Calculated properties

- Rb3GeO3(NH2) (P-1): r2SCAN hole polaron level above the VBM 2.02 eV, self-trapping energy EST of a hole 0.814 eV
- GaRuO4 (P2/c): r2SCAN mass density 6.39 g/cm3, E_hull (compound itself excluded from the hull) 20 meV/atom, atomisation energy per atom 4.87 eV atom⁻¹
- AgHg2AlS4 (I-42m), neutral S vacancy, S-rich: r2SCAN+rVV10 ΔEf 1.87 eV
- Ba5Ru2O9(O2) (C2/c), (110)-oriented surface: r2SCAN (remark: perhaps lowered by a distortion) surface energy γ 0.82 J/m2
- YWN2 (P-1): HSE06 calculated direct gap Eg^dir 0.75 eV
- CaRuO4 (P-1), (010) surface: r2SCAN surface energy γ 0.70 J/m2
- Pd6PtIn (C2/m): r2SCAN mass density 12.74 g/cm3, E_hull (compound itself excluded from the hull) 8 meV/atom, atomisation energy per atom 4.35 eV atom⁻¹, total density of states (TDOS) at EF 0.98 per eV per atom
- Ne63Cu (Fm-3m): rev-vdW-DF2 mass density 1.54 g/cm3, E_hull (compound itself excluded from the hull) 55 meV/atom
- Li2SnS3 (C2/c): r2SCAN+rVV10 mass density 3.52 g/cm3, E_hull (compound itself excluded from the hull) -24 meV/atom, atomisation energy per atom 3.71 eV atom⁻¹ [experiment: density = 3.507 g/cm³ (monoclinic, X-ray density)]
- Pt3Sb2(010) surface (Ibam): the study of adsorption in HSE06 (starting from r2SCAN's structures) H adsorption energy (HSE06) -0.20 eV, adsorption energy E_ads of CO calculated with the HSE06 hybrid functional -0.799 eV, HSE06 adsorption energy of H relative to that of CO 0.60 eV
- ZnInAsSe (R3m): r2SCAN+rVV10 hydrogenic donor binding energy 6.0 meV, donor Bohr radius 96.5 Å, total (electronic + ionic) dielectric constant ε0 for screening of a point charge 12.4
- MgTa2N4 (Cmcm): r2SCAN energy cost of the most favourable interchange of two atoms of different species 0.84 eV
- UPd2Si2(103) surface (I4/mmm): r2SCAN vacuum work function 3.99 eV
- Th2OsSi2 (C2/m): r2SCAN+rVV10 bulk modulus 118 GPa
- Y4Mo4O11 (Pbam): r2SCAN+rVV10 mean atomic volume 12.5 Å3/atom [experiment: volume = 12.54 Å³/atom (293 K, diffraction)]
- Cs2GeTe3 (C2/m): r2SCAN+rVV10 ΔEf -0.80 eV atom⁻¹
- Zr3ZnN(011) surface (Cmcm): r2SCAN vacuum work function 3.55 eV
- CaTm2Te4 (P2/m): r2SCAN+rVV10 mass density 6.31 g/cm3, E_hull (compound itself excluded from the hull) 13 meV/atom [experiment: CaTm2Te4 (rhombohedral): density = 6.27 g/cm³]
- Zr3Ta2C5 (R-3m), silicon interstitial defect (Si_i): r2SCAN binding energy (BE) of one additional Si atom -5.35 eV, relaxation volume of one Si interstitial 18.0 Å^3, Si-induced change in net cell magnetic moment (one atom added) 0.00 Bohr magnetons
- InSbSe2 (R-3m): r2SCAN+rVV10 mass density 6.15 g/cm3, E_hull (compound itself excluded from the hull) 162 meV/atom, atomisation energy per atom 3.04 eV atom⁻¹, total density of states (TDOS) at EF 0.04 per eV per atom
- double perovskite La2NiTiO6: r2SCAN+U+rVV10 shear modulus μ 83 GPa, modulus of elasticity in tension 216 GPa
- CdZn3Se4 (P-43m), interstitial Cl: r2SCAN relaxation volume of one Cl interstitial 25.7 Å^3, Cl-induced change in net cell magnetic moment (one atom added) 1 Bohr magnetons
- HfNi2B2 (I4/mmm): r2SCAN ΔEf -0.69 eV atom⁻¹
- delafossite CuAlO2 (R-3m): r2SCAN+rVV10 energy separation to the next conduction band at the CBM 4.59 eV, closest approach in energy of the top valence band to the next lower band around the VBM 0.98 eV, minimum eigenvalue of the hole effective-mass tensor 1.82 m_e, mh* along the heaviest direction 5.47 m_e, energy separation between the VBM and the opposite-spin valence band edge 0.00 eV, splitting between the top two valence bands at the VBM 1.23 eV [experiment: hole mass = 0.6 m_e (delafossite 3R, single crystal, in the basal plane, 300 K, ARPES)]